Crystal; Symmetry; System; experimental value; Functional; Result
ordered BaCuP0.5As0.5; Amm2, no. 38; -; -; AM05; electronic density of states near the Fermi level (within about 0.4 eV) 0.202 states/eV per atom
YInO3; P63cm, no. 185; titanium incorporated on the indium sublattice, substituted fraction x = 1/6; undoped YInO3 (P63cm): band gap = 3.8 eV (powder, diffuse reflectance edge); DFT (LDA); "computed largest energy gap near the Fermi level 2.272 eV; computed E_gap (HOMO-LUMO) 0.000 eV"